Calculated properties

At the rev-vdW-DF2 level, SnGeO2 [Cmc21] (at 2 gigapascals) shows a V/N of 16 Å³/atom. According to PET-MAD-S 1.6 (machine-learned potential), TeSe2 [P43212] has a V/N of 31 Å³/atom. According to MACE-MPA-0 (machine-learned potential), SrPbTi2O6 [P4/mmm] (-2% biaxial strain parallel to (001)) has a V/N of 12 Å³/atom. According to PBE+D3, Lu2GaAlO6 [R3] has a V/N of 11 Å³/atom. According to PET-OMat-S+D3(BJ) (machine-learned potential), InGaAlN3 [Cm] has a V/N of 12 Å³/atom. At the revPBE level, PbZn2SSe2 [P-3m1] shows a V/N of 22 Å³/atom. According to PET-MAD-S 1.6+D3(BJ) (machine-learned potential), InS [R3m] (at 1.5 gigapascals) has a V/N of 25 Å³/atom. When InS (Pnnm) at ambient pressure is measured, the volume is 23.29 Å³/atom (diffraction). At the PBE level, CaSc2NbO6 [R32] shows a V/N of 13 Å³/atom.